With r²SCAN, we obtain for Al2BAs3 [I-4m2] (-1.5% biaxial strain in the (110) plane) a calculated band gap of 0.93 eV.

Calculations on zincblende cadmium sulfide [No. 216] (under 0.5 GPa) with GGA-PBE yield a calculated band gap of 1.18 eV. Measurements on CdS (cubic, F-43m) at ambient pressure find a band gap of 2.41 eV.

With HSE, we obtain for In₂GaPAs₂ [No. 119] a calculated band gap of 0.96 eV.

Calculations on antifluorite potassium telluride with GW (G0W0 from PBE) yield a calculated band gap of 3.78 eV.

With PW91, we obtain for AlB2-type yttrium diboride [No. 191] a calculated band gap of 0.00 eV. In the lab, YB2 (P6/mmm) shows a band gap of 0 eV (metallic, no gap).

With GLLB-SC, we obtain for SrGaSnH [P3m1] (+4.5% uniaxial strain along [0001], other dimensions held) a calculated band gap of 0.79 eV.

With HSEsol, we obtain for rock-salt BaTe [Fm-3m] (-2% biaxial strain in the (001) plane) a calculated band gap of 2.08 eV.

With GGA-PBEsol, we obtain for indium nitride (under 4.5 GPa) a calculated band gap of 0.00 eV. Experiment gives InN (wurtzite, P63mc) at ambient pressure a band gap of 0.69 eV (0 K).

With PBE0, we obtain for cadmium telluride (under 4 GPa) a calculated band gap of 2.41 eV. In the lab, CdTe (F-43m) at ambient pressure shows a band gap of 1.45 eV (298 K).

With GGA-PBEsol, we obtain for KLiS [No. 216] a calculated band gap of 2.76 eV.

With GGA-PBEsol, we obtain for GaInAs₂ [No. 166] a calculated band gap of 0.00 eV. Experimentally, Ga0.5In0.5As (alloy, F-43m) has a band gap of 0.81 eV.

Calculations on AlB₂N₂P [No. 119] (uniaxially strained by -3.6% along [100], zero transverse strain) with HSE06@PBE yield a calculated band gap of 1.45 eV.

With PBE0@PBE, we obtain for β-cristobalite silica [No. 122] a calculated band gap of 8.49 eV. In experiments on SiO2 (quartz, P3121), the band gap is 9.0 eV (approximate).

Calculations on lithium calcium silicate [No. 121] with HSE06@PBE yield a calculated band gap of 7.21 eV.

With GGA-PBE, we obtain for TaW₂Mo [No. 216] a calculated band gap of 0.00 eV.

With HSEsol, we obtain for rubidium hexafluoronickelate(IV) [No. 225] a calculated band gap of 4.40 eV.

Calculations on Al₂PSb [No. 115] with HSE yield a calculated band gap of 1.20 eV.

Calculations on CaF2 [Fm-3m] (+0.5% uniaxial strain along [001]) with GW (G0W0 from PBE) yield a calculated band gap of 10.65 eV. Measurements on unstrained CaF2 (Fm-3m) find a band gap of 11.8 eV.

Calculations on boron nitride [No. 187] with GW (G0W0 from PBE) yield a calculated band gap of 6.00 eV. In experiments on it, the optical gap is 6.04 eV (deep-UV cryogenic micro-photoluminescence of the exciton).

Calculations on TiNbCu₂ [No. 47] (lattice parameters set to TiMoCu₂ values) with WC yield a calculated band gap of 0.00 eV.

With GGA-PBEsol, we obtain for Li2O [Fm-3m] (at 5 GPa) a calculated band gap of 4.95 eV. In the lab, Li2O (Fm-3m) at ambient pressure shows a band gap of 8.0 eV (single crystal).

Calculations on ZnO [F-43m] (+2.4% uniaxial strain along [110]) with r²SCAN yield a calculated band gap of 1.07 eV. Measurements on unstrained ZnO (zinc blende, F-43m) find a band gap of 3.27 eV.

Calculations on TaNb [No. 221] with MS2 yield a calculated band gap of 0.00 eV.

With GGA-PBEsol, we obtain for NaLi₃F₄ [No. 221] a calculated band gap of 7.77 eV.